Lattice constant c: theory against experiment

ThNiAl (P-62m): lab: 4.055 Å (Fe2P type, along c) | calculated: r2SCAN 4.075 Å
ScSbNi2O6 (R3): lab: 14.014 Å (powder, 300 K, synchrotron X-ray diffraction); 14.008 Å (powder, 20 K, synchrotron X-ray diffraction); 14.012 Å (trigonal corundum-related Ni3TeO6 type, 295 K, hexagonal setting, X-ray powder diffraction); 14.001 Å (100 K, neutron powder diffraction) | calculated: r2SCAN 14.06 Å; PBE+U 14.19 Å
K3B2Nb3O12 (P31m): lab: 3.966 Å (diffraction) | calculated: r2SCAN 3.947 Å; PBEsol 3.923 Å
UGeS (P4/nmm): lab: 8.323 Å (X-ray powder diffraction); 8.305 Å (diffraction) | calculated: PBEsol 7.949 Å